DFT results

| Formula | Space group | Case | experiment | Method | Remark | Result |
|---|---|---|---|---|---|---|
| Cu2CdGeSe3Te | Cm | -0.5% uniaxial strain along [010] | - | BLYP | - | calculated bandgap 0.00 eV |
| scandium vanadate | No. 13 | - | ScVO4 (I41/amd): optical gap = 3.49 eV (77 K, lowest band of the luminescence excitation spectrum) | HSE06 | - | calculated direct gap E_g,dir 3.516 eV |
| AgZn2AlO4 | I-42m | - | - | PBEsol+U | - | harmonic mean of the directional hole effective masses 2.066 mₑ |
| Cu3Mo | No. 47 | - | - | LDA | - | calculated bandgap 0.00 eV |
| ordered V3Sn0.5Ge0.5 | No. 200 | - | - | LDA | - | mean density of states in a window of roughly ±0.4 eV centred on E_F 1.343 states/eV per atom |
| C3Si2W | No. 44 | - | - | vdW-DF2 | - | atomic volume 12.1 A^3/atom |
| Al4GeSb2Te | I-42m | - | - | r2SCAN+D3(BJ) | - | formation enthalpy -0.23 eV/atom |
| GaMg2 | No. 194 | - | GaMg2 (P-62c): formation enthalpy = -27.2 kJ/mol (derived from measured fusion and liquid mixing enthalpies, fusion and mixing calorimetry) | HSE06 | doubtful: it includes the strain energy of another functional's geometry | formation enthalpy -0.04 eV/atom |